First-principles data

According to HSE06, F3 O9 Sb1 Zn8 (space group Imm2) has a calculated minimum vertical gap between the valence and conduction bands of 2.25 eV, a ρ_calc of 5.84 g/cm³ and an energy relative to the most stable decomposition products of 48 meV per atom.
At the r2SCAN level, CuAu8In7Se16 (space group P2) shows a net magnetization of 0.00 μB per atom.
According to r2SCAN+rVV10, N3 Pa1 Sr2 (space group C2/m) has a ρ_calc of 7.21 g/cm³, an energy relative to the most stable decomposition products of -109 meV per atom and a cohesion energy of 5.71 eV atom⁻¹.
At the r2SCAN level, Al3 B3 Na1 O12 Rb5 (space group P-6) shows a net magnetization of 0.00 μB per atom.
At the r2SCAN+U level, VBO4 (space group P-43n) shows a shear modulus G of 13 GPa and a modulus of elasticity in tension of 29 GPa.
At the HSE06 level, Li3LaN2 (space group P-3m1) shows a calculated band gap of 2.32 eV.
According to r2SCAN, the (150) surface of CaO (space group Cmcm) has a surface energy of 0.81 J/m^2. Experimentally, CaO (Fm-3m) has a mean surface energy of 1.31 J/m² (298 K, surface enthalpy).
According to r2SCAN, Mo1 Si1 (space group P4/nmm) has a ρ_calc of 7.40 g/cm³, an energy relative to the most stable decomposition products of 57 meV per atom, a cohesion energy of 5.51 eV atom⁻¹ and a DOS at the Fermi level of 0.30 per eV per atom.
At the r2SCAN level, Al6 Be2 O18 Rb1 Sc1 V2 (space group R-3m) shows a ρ_calc of 3.50 g/cm³, an energy relative to the most stable decomposition products of 47 meV per atom and a cohesion energy of 6.22 eV atom⁻¹.
According to r2SCAN, Ag3 Cd2 In13 Ni6 (space group P-3m1) has a shear modulus G of 32 GPa and a modulus of elasticity in tension of 85 GPa.
At the r2SCAN+rVV10 level, Ge3 Ra1 (space group R-3m) shows an incompressibility of 51 GPa.
According to r2SCAN+rVV10, Sr1 Zn11 (space group I4_1/amd) has a crystal elongation from the Wulff construction of 1.03, a flatness of the minimum-surface-energy crystal shape of 1, an area fraction of the dominant facet family in the Wulff shape of 24 %, a ⟨γ⟩_Wulff of 1.30 J/m^2, a formation energy E_f of 5 nm NPs of -0.052 eV atom⁻¹ and an equilibrium morphology sphericity of 0.98.
According to r2SCAN, Al1 Cu1 S6 Te2 Zn6 (space group Cm) has a net magnetization of 0.00 μB per atom.
According to r2SCAN+rVV10, a Mo2 O11 Ta2(0001) slab (space group R-3m) has a surface energy of 0.26 J/m^2.
According to HSE06, Co3 O6 Y1 (space group C2/m) has a calculated minimum vertical gap between the valence and conduction bands of 4.26 eV.
According to r2SCAN+rVV10, C4 Cs1 (space group Pmma) has an enthalpy of formation of 0.02 eV atom⁻¹.
According to r2SCANh, Cu14 Ga7 In6 Ir1 O28 (space group P-3) has a calculated E_g^SOC of 1.56 eV, a ρ_calc of 6.66 g/cm³ and an energy relative to the most stable decomposition products of 65 meV per atom.
At the r2SCAN+rVV10 level, Al2 Ga1 Ir3 Na1 (space group P4/nmm) shows a V/N of 16.0 Å^3/atom.
According to r2SCAN, Ni5 Pd4 (space group Immm) has a net magnetization of 0.63 μB per atom.
According to r2SCAN, O1 Sr1 (space group P6_3/mmc) has a ρ_calc of 5.00 g/cm³, an energy relative to the most stable decomposition products of 40 meV per atom and a cohesion energy of 5.25 eV atom⁻¹. Measurements on O1 Sr1 (Fm-3m) find a cohesive energy of 5.18 eV per atom (with the zero-point motion left in, extrapolated to 0 K, from enthalpies of formation and atomisation). Measurements on O1 Sr1 (cubic, Fm-3m) find a density of 4.99 g/cm³ (single crystal, 300 K).
According to r2SCAN, Hf4TlGaPbN2 (space group Pmn21) has a ρ_calc of 12.75 g/cm³, an energy relative to the most stable decomposition products of 119 meV per atom, a cohesion energy of 5.69 eV atom⁻¹ and a DOS at the Fermi level of 0.35 per eV per atom.
At the r2SCAN level, Ca1 O3 Sr2 (space group P-3m1) shows a calculated band gap of 3.84 eV.
According to r2SCAN, As8 Hf4 O27 (space group P1) has an electron self-trapping energy of 1.48 eV, an electron polaron level below the CBM of 2.71 eV and a self-trapping energy E_ST of an electron polaron on a metal or metalloid atom of 1.48 eV.
According to r2SCAN+rVV10, O3 Rb1 W1 (space group Pm-3m) has a V/N of 12.4 Å^3/atom.